Within SevenNet-l3i5 (machine-learned potential), orthorhombic Ni3PdSi4 [Pmc21, No. 26] is found to have an arithmetic mean of the Voigt and Reuss shear moduli of 44.86 GPa, a polycrystalline Young's modulus (Hill) of 123.2 GPa, a Poisson's ratio (Voigt–Reuss–Hill average) of 0.373, a polycrystalline longitudinal elastic wave velocity vl of 5.925 km/s, a transverse elastic wave velocity in the polycrystal of 2.663 km/s and a Debye temperature from elastic wave velocities of 380.8 K.
Co2Ni2Al3 [R-3m] was studied in MEAM (force field), where its arithmetic mean of the Voigt and Reuss shear moduli equals 60.57 GPa, its polycrystalline Young's modulus (Hill) equals 159.9 GPa, its elastic stiffness coefficient c11 equals 216.4 GPa, its elastic stiffness coefficient c12 equals 90.00 GPa, its elastic stiffness coefficient c13 equals 126.0 GPa and its elastic stiffness coefficient c33 equals 220.7 GPa.
As measured, Fe3Si (Fm-3m) has a shear modulus of 88 GPa (experimental value quoted from Rausch and Kayser) and a Young's modulus of 228 GPa (experimental value quoted from Rausch and Kayser). cubic Fe3Si [Pm-3m, No. 221] was studied in CHGNet 0.3.0 (machine-learned potential), where its arithmetic mean of the Voigt and Reuss shear moduli equals 33.41 GPa, its polycrystalline Young's modulus (Hill) equals 85.43 GPa, its elastic stiffness coefficient c11 equals 74.43 GPa, its elastic stiffness coefficient c12 equals 59.15 GPa, its elastic stiffness coefficient c44 equals 78.51 GPa and its Poisson's ratio (Voigt–Reuss–Hill average) equals 0.278.
Within PBE, tetragonal HgMgS2 [P-4m2, No. 115] (constrained to the CdHgS2 lattice) is found to have an arithmetic mean of the Voigt and Reuss shear moduli of 18.55 GPa, a polycrystalline Young's modulus (Hill) of 48.13 GPa, an elastic stiffness coefficient c11 of 71.16 GPa, an elastic stiffness coefficient c12 of 17.34 GPa and an elastic stiffness coefficient c13 of 31.71 GPa.
Experimentally, AlN (P63mc) has a shear modulus of 127 GPa (typical polycrystalline ceramic, density 3.23 g/cm3). Experimentally, AlN (hexagonal, P63mc) has a Young's modulus of 350 GPa (ceramic, approximate). Within r2SCAN+D4, AlN [F-43m] is found to have an arithmetic mean of the Voigt and Reuss shear moduli of 134.6 GPa, a polycrystalline Young's modulus (Hill) of 334.2 GPa, an elastic stiffness coefficient c11 of 313.9 GPa, an elastic stiffness coefficient c12 of 166.4 GPa and an elastic stiffness coefficient c44 of 201.2 GPa.
When AlAs (F-43m) is measured, the shear modulus is 44 GPa and the Young's modulus is 116 GPa. Within PBEsol, wurtzite AlAs [P63mc] is found to have an arithmetic mean of the Voigt and Reuss shear moduli of 37.85 GPa, a polycrystalline Young's modulus (Hill) of 96.68 GPa and an energy relative to zinc blende of 4.88 meV per atom.
Within GFN1-xTB (tight binding), BAl5As6 [Pmm2] is found to have an arithmetic mean of the Voigt and Reuss shear moduli of 31.98 GPa, a polycrystalline Young's modulus (Hill) of 84.09 GPa, a Poisson's ratio (Voigt–Reuss–Hill average) of 0.315, an empirically estimated Vickers hardness of 4.829 GPa, a polycrystalline longitudinal elastic wave velocity vl of 5.366 km/s and a transverse elastic wave velocity in the polycrystal of 2.791 km/s.
Within PET-MAD-S 1.6+D3(BJ) (machine-learned potential), cubic Br3CsSn is found to have an arithmetic mean of the Voigt and Reuss shear moduli of 9.91 GPa, a polycrystalline Young's modulus (Hill) of 25.98 GPa, an elastic stiffness coefficient c11 of 51.58 GPa, an elastic stiffness coefficient c12 of 8.56 GPa, an elastic stiffness coefficient c44 of 5.55 GPa and a Poisson's ratio (Voigt–Reuss–Hill average) of 0.311.
Within SevenNet-l3i5 (machine-learned potential), hexagonal C2SiV [P63mc, No. 186] is found to have an arithmetic mean of the Voigt and Reuss shear moduli of 65.62 GPa, a polycrystalline Young's modulus (Hill) of 180.0 GPa, an elastic stiffness coefficient c11 of 354.7 GPa, an elastic stiffness coefficient c12 of 169.3 GPa, an elastic stiffness coefficient c13 of 184.0 GPa and an elastic stiffness coefficient c33 of 322.9 GPa.
Within PET-OMAD-S (machine-learned potential), orthorhombic Al8Cu3Ir [C222, No. 21] is found to have an arithmetic mean of the Voigt and Reuss shear moduli of 27.53 GPa, a polycrystalline Young's modulus (Hill) of 76.43 GPa, a Poisson's ratio (Voigt–Reuss–Hill average) of 0.388, a polycrystalline longitudinal elastic wave velocity vl of 5.179 km/s, a transverse elastic wave velocity in the polycrystal of 2.215 km/s and a Debye temperature from elastic wave velocities of 303.8 K.
B2 MoW was studied in MACE-MPA-0 (machine-learned potential), where its arithmetic mean of the Voigt and Reuss shear moduli equals 138.8 GPa, its polycrystalline Young's modulus (Hill) equals 366.9 GPa, its ΔE (vs. Cmme phase) equals 1.53 meV per atom, its Poisson's ratio (Voigt–Reuss–Hill average) equals 0.322, its polycrystalline longitudinal elastic wave velocity vl equals 6.003 km/s and its transverse elastic wave velocity in the polycrystal equals 3.076 km/s.
Within SevenNet-0 (machine-learned potential), monoclinic Cd8Ir3Ni3 [C2/m, No. 12] is found to have an arithmetic mean of the Voigt and Reuss shear moduli of 21.56 GPa and a polycrystalline Young's modulus (Hill) of 60.01 GPa.
Within GFN1-xTB (tight binding), tetragonal GeSiSn2 [P-4m2, No. 115] is found to have an arithmetic mean of the Voigt and Reuss shear moduli of 15.85 GPa, a polycrystalline Young's modulus (Hill) of 44.00 GPa, an elastic stiffness coefficient c11 of 82.79 GPa, an elastic stiffness coefficient c12 of 60.32 GPa, an elastic stiffness coefficient c13 of 55.30 GPa and an elastic stiffness coefficient c33 of 84.05 GPa.
monoclinic N5NbTi4 [C2/m, No. 12] was studied in PET-OMAD-S (machine-learned potential), where its arithmetic mean of the Voigt and Reuss shear moduli equals 150.7 GPa, its polycrystalline Young's modulus (Hill) equals 381.4 GPa, its Poisson's ratio (Voigt–Reuss–Hill average) equals 0.266, its polycrystalline longitudinal elastic wave velocity vl equals 8.744 km/s, its transverse elastic wave velocity in the polycrystal equals 4.940 km/s and its Debye temperature from elastic wave velocities equals 771.5 K.
rhombohedral Ge2SSe [R-3m, No. 166] was studied in revPBE, where its arithmetic mean of the Voigt and Reuss shear moduli equals 44.21 GPa, its polycrystalline Young's modulus (Hill) equals 106.8 GPa, its elastic stiffness coefficient c11 equals 114.6 GPa, its elastic stiffness coefficient c12 equals 28.96 GPa and its elastic stiffness coefficient c13 equals 39.69 GPa.
monoclinic GeNi4Si3 [Pm, No. 6] was studied in PET-OMat-S (machine-learned potential), where its arithmetic mean of the Voigt and Reuss shear moduli equals 57.35 GPa, its polycrystalline Young's modulus (Hill) equals 153.2 GPa, its Poisson's ratio (Voigt–Reuss–Hill average) equals 0.336, its polycrystalline longitudinal elastic wave velocity vl equals 5.975 km/s, its transverse elastic wave velocity in the polycrystal equals 2.969 km/s and its Debye temperature from elastic wave velocities equals 427.5 K.
Experiment gives NiSi (Pnma) a Young's modulus of 132 GPa (average for polycrystalline thin film). Within MACE-MPA-0 (machine-learned potential), cubic NiSi [P213, No. 198] (constrained to the RuSi lattice) is found to have an arithmetic mean of the Voigt and Reuss shear moduli of 19.46 GPa, a polycrystalline Young's modulus (Hill) of 52.86 GPa, an elastic stiffness coefficient c11 of 74.62 GPa, an elastic stiffness coefficient c12 of 56.01 GPa, an elastic stiffness coefficient c44 of 31.72 GPa and a Poisson's ratio (Voigt–Reuss–Hill average) of 0.358.
Within MACE-MPA-0+D3(BJ) (machine-learned potential), Ga6P3As2Sb [P1] is found to have an arithmetic mean of the Voigt and Reuss shear moduli of 38.93 GPa, a polycrystalline Young's modulus (Hill) of 99.84 GPa, a Poisson's ratio (Voigt–Reuss–Hill average) of 0.282, an empirically estimated Vickers hardness of 5.879 GPa, a polycrystalline longitudinal elastic wave velocity vl of 5.139 km/s and a transverse elastic wave velocity in the polycrystal of 2.831 km/s.
Within MACE-MPA-0 (machine-learned potential), BaSnZr2O6 [Pmm2] is found to have an arithmetic mean of the Voigt and Reuss shear moduli of 60.62 GPa, a polycrystalline Young's modulus (Hill) of 157.7 GPa, a Poisson's ratio (Voigt–Reuss–Hill average) of 0.301, a polycrystalline longitudinal elastic wave velocity vl of 6.072 km/s, a transverse elastic wave velocity in the polycrystal of 3.240 km/s and a Debye temperature from elastic wave velocities of 433.4 K.
orthorhombic Al12Mo2NbTa [Pmmm, No. 47] was studied in MACE-MPA-0 (machine-learned potential), where its arithmetic mean of the Voigt and Reuss shear moduli equals 100.6 GPa, its polycrystalline Young's modulus (Hill) equals 249.2 GPa, its Poisson's ratio (Voigt–Reuss–Hill average) equals 0.238, its polycrystalline longitudinal elastic wave velocity vl equals 7.317 km/s, its transverse elastic wave velocity in the polycrystal equals 4.289 km/s and its Debye temperature from elastic wave velocities equals 574.3 K.
Within MACE-MPA-0 (machine-learned potential), PtPd3SiGe3 [Pm] is found to have an arithmetic mean of the Voigt and Reuss shear moduli of 44.23 GPa and a polycrystalline Young's modulus (Hill) of 118.6 GPa.
wurtzite SiGe [P63mc] was studied in PBE, where its arithmetic mean of the Voigt and Reuss shear moduli equals 55.75 GPa, its polycrystalline Young's modulus (Hill) equals 133.7 GPa, its elastic stiffness coefficient c11 equals 157.3 GPa, its elastic stiffness coefficient c12 equals 38.95 GPa and its elastic stiffness coefficient c13 equals 23.63 GPa.
Within PBE, tetragonal Al2GaInP4 [P-4m2, No. 115] is found to have an arithmetic mean of the Voigt and Reuss shear moduli of 42.95 GPa, a polycrystalline Young's modulus (Hill) of 108.2 GPa, an elastic stiffness coefficient c11 of 141.2 GPa, an elastic stiffness coefficient c12 of 29.09 GPa and an elastic stiffness coefficient c13 of 55.16 GPa.
Within SevenNet-0 (machine-learned potential), CsCl-type IrGa [Pm-3m] is found to have an arithmetic mean of the Voigt and Reuss shear moduli of 18.63 GPa, a polycrystalline Young's modulus (Hill) of 54.25 GPa, an elastic stiffness coefficient c11 of 225.8 GPa, an elastic stiffness coefficient c12 of 195.4 GPa, an elastic stiffness coefficient c44 of 21.37 GPa and a Poisson's ratio (Voigt–Reuss–Hill average) of 0.456.
Within PET-OMat-S (machine-learned potential), trigonal AlAs4In2Sc [P3m1, No. 156] is found to have an arithmetic mean of the Voigt and Reuss shear moduli of 18.85 GPa, a polycrystalline Young's modulus (Hill) of 50.51 GPa, an elastic stiffness coefficient c11 of 81.62 GPa, an elastic stiffness coefficient c12 of 38.94 GPa, an elastic stiffness coefficient c13 of 35.52 GPa and an elastic stiffness coefficient c33 of 90.59 GPa.
orthorhombic CoFeNiPt [Pmmm, No. 47] was studied in PET-OMat-S (machine-learned potential), where its arithmetic mean of the Voigt and Reuss shear moduli equals 96.48 GPa and its polycrystalline Young's modulus (Hill) equals 245.1 GPa.
GaAlO3 [R3m] was studied in SevenNet-0 (machine-learned potential), where its arithmetic mean of the Voigt and Reuss shear moduli equals 83.24 GPa, its polycrystalline Young's modulus (Hill) equals 217.5 GPa, its elastic stiffness coefficient c11 equals 298.4 GPa, its elastic stiffness coefficient c12 equals 177.6 GPa, its elastic stiffness coefficient c13 equals 101.6 GPa and its elastic stiffness coefficient c33 equals 331.0 GPa.
In3AlO6 [Cm] was studied in MACE-MPA-0+D3(BJ) (machine-learned potential), where its arithmetic mean of the Voigt and Reuss shear moduli equals 46.65 GPa, its polycrystalline Young's modulus (Hill) equals 123.3 GPa, its Poisson's ratio (Voigt–Reuss–Hill average) equals 0.322, its polycrystalline longitudinal elastic wave velocity vl equals 5.461 km/s, its transverse elastic wave velocity in the polycrystal equals 2.799 km/s and its Debye temperature from elastic wave velocities equals 396.6 K.
Within PBE, cubic Ba2O6PbTi [Fm-3m, No. 225] is found to have an arithmetic mean of the Voigt and Reuss shear moduli of 77.75 GPa, a polycrystalline Young's modulus (Hill) of 194.6 GPa, an elastic stiffness coefficient c11 of 235.4 GPa, an elastic stiffness coefficient c12 of 78.16 GPa and an elastic stiffness coefficient c44 of 77.16 GPa.
CsBiNb2O7 [P4/mmm] was studied in MACE-MPA-0 (machine-learned potential), where its arithmetic mean of the Voigt and Reuss shear moduli equals 34.97 GPa, its polycrystalline Young's modulus (Hill) equals 90.93 GPa, its elastic stiffness coefficient c11 equals 195.8 GPa, its elastic stiffness coefficient c12 equals 17.00 GPa, its elastic stiffness coefficient c13 equals 46.05 GPa and its elastic stiffness coefficient c33 equals 95.77 GPa.
Within GFN1-xTB (tight binding), zinc-blende GeSn is found to have an arithmetic mean of the Voigt and Reuss shear moduli of 22.62 GPa, a polycrystalline Young's modulus (Hill) of 60.80 GPa, an elastic stiffness coefficient c11 of 86.43 GPa, an elastic stiffness coefficient c12 of 54.32 GPa and an elastic stiffness coefficient c44 of 28.45 GPa.
cubic NbOs2 [Fd-3m, No. 227] was studied in PET-OMat-S (machine-learned potential), where its arithmetic mean of the Voigt and Reuss shear moduli equals 93.20 GPa, its polycrystalline Young's modulus (Hill) equals 253.4 GPa, its elastic stiffness coefficient c11 equals 384.7 GPa, its elastic stiffness coefficient c12 equals 258.5 GPa, its elastic stiffness coefficient c44 equals 121.0 GPa and its Poisson's ratio (Voigt–Reuss–Hill average) equals 0.359.